Calculated properties

[r2SCAN] Ga6AsSb5 (Cm), biaxially strained by +1% in the (001) plane: atomic volume = 28.2 Å³/atom
[PBEsol] L10 FeNi: atomic volume = 10.8 Å³/atom; vs measured: volume 11.49 Å³/atom (diffraction)